NiAs-type BaO (P63/mmc), -2.4% biaxial strain in the (11-20) plane by r²SCAN+rVV10 → volume 20 Å³ per atom
tetragonal Rh<sub>2</sub>CoBi (I4/mmm, #139) by WC → volume 15 Å³ per atom
tetragonal ZnIn<sub>2</sub>PbAs<sub>4</sub> (I-42m, #121) by PET-OMat-S (machine-learned potential) → C44 33.38 GPa, isotropic Poisson ratio (VRH) 0.280, polycrystalline longitudinal sound velocity 3.744 km s⁻¹, polycrystalline transverse sound velocity 2.071 km s⁻¹, elastic-constant Debye temperature T<sub>D</sub> 224.3 K
ScCl3 (Pmmn), on the lattice of YCl3 by HSE06+BSE → lowest direct exciton binding energy 1.461 eV, energy of the first bright exciton 3.360 eV, onset energy of strong light absorption (abs. coeff. 10/μm) 3.514 eV, spectral reflectance at 589 nm 11.46 %, n(589 nm) 2.023
monoclinic AgAu<sub>7</sub>CuSn<sub>2</sub> (Cm, #8), uniaxial ε_[100] = -2.25%, ε<sub>⊥</sub> = 0 by HSEsol → calculated band gap E<sub>g</sub> 0.0 eV
Hf4AgIn3 (I4/mmm), +3% biaxial strain in the (100) plane, other dimensions held by mBEEF → N(E) within ~0.2 eV of E<sub>F</sub> 0.765 states/eV per atom
orthorhombic InSe<sub>3</sub> (Cmcm, #63) by rev-vdW-DF2 → volume 24 Å³ per atom
tetragonal YPd<sub>2</sub>Sn<sub>2</sub> (P4/nmm, #129) by HSEsol → volume 21 Å³ per atom
tetragonal HfGeO<sub>4</sub> (I-4m2, #119) by DSH → calculated band gap E<sub>g</sub> 6.1 eV
monoclinic La<sub>3</sub>Pd<sub>2</sub>Ge<sub>4</sub> (C2/m, #12) by r²SCAN → N(E) within ~0.2 eV of E<sub>F</sub> 0.505 states/eV per atom
cubic CrHf<sub>2</sub>Pd (Fm-3m, #225) by RPA@PBEsol (remark: doubtful: it includes the strain energy of another functional's geometry) → ΔE<sub>f</sub> -0.3 eV atom⁻¹
trigonal ZrPtSe<sub>2</sub>Te<sub>2</sub> (P-3m1, #164) by r²SCAN → N(E) within ~0.2 eV of E<sub>F</sub> 0.268 states/eV per atom
monoclinic HgTl<sub>2</sub>PbBr<sub>4</sub> (C2/m, #12) by r²SCAN → m<sub>h</sub>* (harmonic average over directions) 0.545 mₑ
seifertite (SiO<sub>2</sub>) (Pbcn, #60) by PET-OMAD-S (machine-learned potential) → volume 8 Å³ per atom [experiment: SiO2 (P3121): volume 12.56 Å³/atom (diffraction)]
hexagonal Ca<sub>5</sub>Ir<sub>3</sub>S<sub>12</sub> (P-62m, #189) by vdW-DF3-opt1 → N(E) within ~0.4 eV of E<sub>F</sub> 0.669 states/eV per atom
B2 NiAl by HISS → calculated band gap E<sub>g</sub> 0.0 eV [experiment: band gap 0 eV (CsCl structure, metallic, no gap)]
triclinic C<sub>10</sub>H<sub>10</sub>I<sub>2</sub>CdN<sub>6</sub>O<sub>2</sub> (P-1, #2) by rVV10 → lowest Γ-point phonon frequency excluding acoustic modes (imaginary reported as negative) 11.66 1/cm
tetragonal Ca<sub>2</sub>CoO<sub>3</sub>Br (P4/nmm, #129) by rVV10 → compression modulus 59 GPa
tetragonal Pt<sub>5</sub>Li (P4/mmm, #123) by OFR2 → ΔE<sub>f</sub> -0.1 eV atom⁻¹
hexagonal MgSnSSe (P6<sub>3</sub>mc, #186), in the CdSnSSe lattice by DD-RSH-CAM → calculated band gap E<sub>g</sub> 2.0 eV
monoclinic C<sub>38</sub>H<sub>22</sub> (P2<sub>1</sub>/c, #14) by r²SCAN+D3(BJ) → m<sub>h</sub>* (harmonic average over directions) 3.007 mₑ
3C-BaRuO<sub>3</sub> by LAK → N(E) within ~0.2 eV of E<sub>F</sub> 0.266 states/eV per atom, spin polarisation near the Fermi level -39.07 %, maximum spin magnetic moment on a single atom 1.964 μB
Ca2Ag3Ga (R-3m) by r²SCAN → C33 92.13 GPa, C44 17.94 GPa, isotropic Poisson ratio (VRH) 0.324, polycrystalline longitudinal sound velocity 3.905 km s⁻¹, polycrystalline transverse sound velocity 1.993 km s⁻¹, elastic-constant Debye temperature T<sub>D</sub> 239.4 K
trigonal ordered Rb<sub>0.5</sub>Cs<sub>0.5</sub>AgTe (P-3m1, #164) by PET-MAD-S 1.6 (machine-learned potential) → C44 11.69 GPa, isotropic Poisson ratio (VRH) 0.271, polycrystalline longitudinal sound velocity 2.935 km s⁻¹, polycrystalline transverse sound velocity 1.646 km s⁻¹, elastic-constant Debye temperature T<sub>D</sub> 164.9 K